Calculations on Sr2Cu2MgO2Se2 (I4/mmm) (at 8 GPa) with HSE yield a computed lowest direct bandgap of 2.922 eV and a hole effective mass (harmonic mean over directions) of 0.569 mₑ.

Calculations on ordered Hg0.2Zn0.8Te (R3m, No. 160) (+2% uniaxial strain along [0001]) with GGA-PBEsol yield a computed lowest direct bandgap of 0.299 eV.

Calculations on C18H16O4S2 (P21/c, No. 14) with r2SCAN+D4 yield a computed lowest direct bandgap of 2.899 eV.

Calculations on YTaN2O (Ima2, No. 46) with GGA-PBEsol yield a computed lowest direct bandgap of 1.331 eV. When YTaN2O (alloy, Pnma) is measured, the band gap is 2.1 eV (diffuse reflectance).

Calculations on C22I14 (C2/m, No. 12) with ωB97X yield a computed lowest direct bandgap of 6.426 eV.

With rev-vdW-DF2, we obtain for SbAsTe3 (C2/m, No. 12) (remark: doubtful: the gap is so narrow that the bands may be crossed or inverted) a computed lowest direct bandgap of 0.319 eV.

With HISS, we obtain for C26H12F2N2O4 (P21/c, No. 14) (at 1 GPa) a computed lowest direct bandgap of 2.613 eV.

Calculations on ordered Ge0.2Si0.8C (P3m1, No. 156) with HSE12 yield a computed lowest direct bandgap of 4.321 eV.

With RS-DDH, we obtain for RbBeP (P63/mmc, No. 194) a computed lowest direct bandgap of 1.794 eV.

Calculations on Cd2Zn2S3Se (R3m) with WC yield a computed lowest direct bandgap of 1.196 eV.

Calculations on Bi2TeO6 (Aea2) (+1.5% biaxial strain in the (001) plane) with SCAN yield a computed lowest direct bandgap of 1.790 eV.

With HSE06+D3, we obtain for C6H11NSe5 (P1, No. 1) (at 6 GPa) a computed lowest direct bandgap of 2.044 eV.

With HSE, we obtain for tetragonal BaMoO4 (+3% uniaxial strain along [100]) a computed lowest direct bandgap of 5.653 eV, a hole effective mass (harmonic mean over directions) of 3.190 mₑ, an E(ε) − E(0) of 2.473 meV/atom and a uniaxial stress (tension positive) of 1.664 GPa. In experiments on unstrained BaMoO4 (I41/a), the band gap is 4.43 eV (Urbach fit of absorption edge).

Calculations on Hf3SnS5Se3 (P3m1, No. 156) with HSE yield a computed lowest direct bandgap of 1.747 eV.

Calculations on Mg2SnSe4 (Cmc21) with HSE yield a computed lowest direct bandgap of 1.270 eV.

With GW (G₀W₀@LDA), we obtain for SrAlGeH (P3m1, No. 156) a computed lowest direct bandgap of 1.618 eV.